Simulation summary

the Fe-Ag compound Fe₄Ag₅ [I4/mmm] (on the lattice of Fe4Pt5) was studied in v2-sregTM, where its magnetic moment equals 1.19 μB/atom.

PtV₂S₂Se₄ [P3m1] was studied in HISS, where its magnetic moment equals 0.29 μB/atom.

Within mBEEF, B2 PdMn (remark: not the ground state) is found to have a magnetic moment of 2.33 μB/atom.

Within hybrid DFT (HSE06), LaMn₂O₆ (lanthanum manganese oxide) [P3̄1m] is found to have a magnetic moment of 0.56 μB/atom.

the Ti-In compound Ti₃In₂ [R3̄m] was studied in DFT (r2SCAN) (remark: doubtful), where its magnetic moment equals 0.35 μB/atom.

C38-type manganese aluminum germanide (-1% uniaxial strain along [001]) was studied in PBEsol+SOC, where its magnetic moment equals 0.69 μB/atom. When unstrained MnAlGe (Cu2Sb type, P4/nmm) is measured, the saturation moment per atom is 0.567 μB.

VSi₃C₄ [Cm] was studied in optB88-vdW, where its magnetic moment equals 0.12 μB/atom.

the Fe-Ga compound FeGa [Pm3̄m] was studied in r2SCAN+SOC, where its magnetic moment equals 1.12 μB/atom.

L12 Ni3Co [Pm-3m] (+2.4% biaxial strain in the (001) plane) was studied in SOGGA, where its magnetic moment equals 0.91 μB/atom. Experimentally, unstrained Co0.25Ni0.75 (alloy, Fm-3m) has a saturation moment per atom of 0.89 μB.

the Ti-Pt-Co-Al compound TiPtCoAl [F4̄3m] was studied in DFT (PBEsol) (remark: not the ground state), where its magnetic moment equals 0.41 μB/atom.

TiTaO₄ (titanium tantalum oxide) [I4₁md] was studied in DFT (r2SCAN), where its magnetic moment equals 0.17 μB/atom.

Within PBEsol+SOC, V3PtS3Se5 [P3m1] is found to have a magnetic moment of 0.23 μB/atom.

Li2RuBr6 [R-3] was studied in rVV10, where its magnetic moment equals 0.22 μB/atom.

Within PBEsol+U, Dy2CuAu [Fm-3m] is found to have a magnetic moment of 2.45 μB/atom.

NaTlFe₂Se₄ (sodium thallium iron selenide) [C2] was studied in mTASK, where its magnetic moment equals 0.00 μB/atom.

Fe₂Bi₂O₇ (iron bismuth oxide) [C2/m] was studied in vdW-DF-cx, where its magnetic moment equals 0.55 μB/atom.

Within HISS, NbIrTiAl [F-43m] (remark: not the ground state) is found to have a magnetic moment of 0.75 μB/atom.

Within TASK, the Fe-Rh-In compound FeRh₂In [P4/mmm] is found to have a magnetic moment of 1.17 μB/atom.

Within DFT-LDA, AgCuF₆ (silver copper fluoride) [R3̄] is found to have a magnetic moment of 0.00 μB/atom.

Within DFT (PBEsol), CrC [Fm-3m] is found to have a magnetic moment of 0.29 μB/atom.

the Mn-Pt compound MnPt₅ [Cmmm] (+2% biaxial strain in the (010) plane, other dimensions held) was studied in DFT (PBEsol), where its magnetic moment equals 0.76 μB/atom.

Within r2SCAN+SOC, the Ti-Co-Al compound Ti₂CoAl [F4̄3m] (remark: doubtful) is found to have a magnetic moment of 0.50 μB/atom.

La₂Co₃AgSi₄ (lanthanum cobalt silver silicide) [C222] was studied in mBEEF, where its magnetic moment equals 0.32 μB/atom.

Within PBEsol+SOC, L12 FeNi₃ is found to have a magnetic moment of 1.18 μB/atom. In experiments on it, the saturation moment per atom is 1.22 μB (single crystal, 300 K, atomically ordered, volume magnetization).

Within DFT (r2SCAN), Heusler GaMnCo₂ [Fm3̄m] is found to have a magnetic moment of 1.09 μB/atom. Experimentally, it has a saturation moment per atom of 1.02 μB.

Within DFT-LDA, the Rh-Cu-In compound Rh₃Cu₂In [P4/mmm] (on the lattice of Rh3Zn2In) is found to have a magnetic moment of 0.20 μB/atom.

Within rVV10+SOC, Co2CrS4 [P-42m] is found to have a magnetic moment of 0.26 μB/atom.

the Pd-Pt-Fe compound PdPt₅Fe₂ [I4/mmm] was studied in BEEF-vdW (remark: not the ground state), where its magnetic moment equals 1.11 μB/atom.

TiMnTe₄ (titanium manganese telluride) [P3̄m1] (at 0.5 GPa) was studied in rVV10, where its magnetic moment equals 0.46 μB/atom.

Within PBEsol+SOC, CaIrRhO₆ (calcium iridium rhodium oxide) [P312] (on the lattice of BaIrRhO6) (remark: doubtful) is found to have a magnetic moment of 0.13 μB/atom.

Mn₃MgSeSTe₂ [Pm] (on the lattice of MgCd3SeSTe2) was studied in hybrid DFT (HSE06), where its magnetic moment equals 1.88 μB/atom.

Within DFT (PBEsol), the Co-Pt compound CoPt₃ [Pm3̄m] is found to have a magnetic moment of 0.71 μB/atom. In experiments on it, the saturation moment per atom is 0.7 μB.